HSEsol predicts that orthorhombic BiCu3O8Se2Cl [Pmmn] has a spin moment of copper of 0.74 μB.

optB88-vdW predicts that cubic Al20Ti2La [Fd-3m] has an E_form of -0.27 eV atom⁻¹.

PBE+U predicts that WTe2 [Pmn21] has a spin moment of tungsten of 2.69 μB.

revPBE predicts that alpha-TeO2 [P41212] has an ε_inf of 5.02. In experiments on it, the electronic permittivity is 5.38 (alpha, tetragonal paratellurite, single crystal, along c, 300 K, FT-IR reflectance).